Calculated properties

crystal  symmetry  system  theory  remark  calculated electronic band gap [eV]  observed
InGa2TeSe2  P3m1  at 2 GPa  DFT (r2SCAN)  -  0.6  -
LaYFe2CGe2  Cm  -0.5% uniaxial strain along [100]  DFT (r2SCAN)  -  0.0  -
Zn5SeTe4  Cm  +1% uniaxial strain along [001]  DFT (PBEsol)  -  1.0  -
V<sub>2</sub>Sn<sub>3</sub>Se<sub>10</sub>  P-3m1  P = 2 GPa  HSE06+D3(BJ)  -  0.0  -
ordered Ge<sub>0.2</sub>Si<sub>0.8</sub>C  P3m1  fixed SnSi<sub>4</sub>C<sub>5</sub> cell  hybrid DFT (HSE06)  -  2.6  -
Ca<sub>3</sub>SnF<sub>2</sub>  Cmcm  P = 1.5 GPa  hybrid DFT (HSE06)  -  1.5  -
Ru<sub>3</sub>Ni<sub>2</sub>Al<sub>5</sub>  P2/m  -  LAK  -  0.0  -
WNi<sub>8</sub>  I4/mmm  -1.2% uniaxial strain parallel to [100]  hybrid DFT (HSE06)  -  0.0  -
β-InSe  -  starting from the P63/mmc structure  evGW0@r²SCAN  -  1.4  band gap = 1.27 eV (300 K, optical absorption)
Sm<sub>2</sub>ZnSi  P4/mmm  -  DFT (r2SCAN)  -  0.0  -
LaSc<sub>3</sub>Co<sub>4</sub>Ge<sub>2</sub>Si<sub>2</sub>  I4mm  -2% equibiaxial strain in (001)  DFT-LDA  -  0.0  -
Sn<sub>2</sub>Ge<sub>2</sub>Si<sub>3</sub>  R3m  +0.8% equibiaxial strain in (0001)  hybrid DFT (HSE06)  -  0.0  -
SrMg<sub>2</sub>PbGe  I4mm  -  optB88-vdW  -  0.0  -
ilmenite-type ZnSiO<sub>3</sub>  -  -1% equibiaxial strain in (10-10)  hybrid DFT (HSE06)  -  6.0  -
Ba3SnO5  P-43m  -  OFR2  -  1.3  -
SrScIr<sub>2</sub>Ga<sub>2</sub>  P-3m1  -  DFT (PBEsol)  -  0.0  -
CuCNSe  P63mc  -  TPSSh  -  2.9  -
La<sub>2</sub>Pd<sub>3</sub>PtAgGa<sub>3</sub>  Cm  -3% equibiaxial strain in (001)  DFT (PBEsol)  -  0.0  -
SnH<sub>4</sub>  C2/c  -  HSE06+D3(BJ)  -  5.9  -
Sc<sub>5</sub>GaN<sub>6</sub>  C2/m  +3% biaxial strain parallel to (001), zero out-of-plane strain  MS1  -  0.9  -
ordered BiOCl<sub>0.5</sub>Br<sub>0.5</sub>  -  two-dimensional (2D) nanosheet, -1% in-plane biaxial strain  hybrid DFT (HSE06)  -  3.5  -
Zn3STe2  P3m1  -  HSEsol  -  1.1  -
ZnAl<sub>2</sub>O<sub>4</sub> spinel  Fd-3m  -  LAK  -  5.0  -
MnCo<sub>5</sub>Ga<sub>6</sub>  Immm  -  PBEsol+DMFT  -  0.0  -
CoRh<sub>3</sub>Bi<sub>4</sub>S<sub>4</sub>  R3  -  DFT (r2SCAN)  -  0.5  -
ordered GeSe<sub>0.5</sub>Te<sub>0.5</sub>  Pmn2<sub>1</sub>  -  HSE12  -  0.9  -
ordered Zn<sub>0.25</sub>Cd<sub>0.75</sub>Te<sub>0.25</sub>Se<sub>0.75</sub>  R3m  -  DFT (PBEsol)  -  0.5  -
NaAgBaCoV<sub>2</sub>O<sub>8</sub>  P3m1  -  revTPSS  -  0.0  -
V<sub>2</sub>WN<sub>3</sub>  P3  +2% biaxial strain parallel to (0001), zero out-of-plane strain  DFT (PBEsol)  -  0.0  -
TaMoSi2C4  P3m1  at 6 GPa  HSE12s  -  0.0  -
AuGe<sub>4</sub>  Ccce  +2.4% biaxial strain parallel to (010), zero out-of-plane strain  hybrid DFT (HSE06)  -  0.0  -
NpAl3  Pm-3m  +4.5% uniaxial strain along [110], other dimensions held  hybrid DFT (HSE06)  not the ground state  0.0  -